First-principles data

LaIrZn [#62] by HSE -> computed E<sub>gap</sub> 0.00 eV
BaCaPb(101) surface [#129], 4.4 Å thick by GGA-PBEsol -> electron affinity χ 2.31 eV
A15 V<sub>3</sub>Pd by r²SCAN -> cell volume per atom 13.7 A^3/atom [experiment: volume = 13.96 Å³/atom (diffraction)]
HgZnTe2 [P1], neutral Te vacancy (site 5 of 6), 24-atom cell by PBE0-1/3 -> computed widest band gap in the vicinity of the Fermi level 2.460 eV, computed E<sub>gap</sub> (HOMO-LUMO) 2.460 eV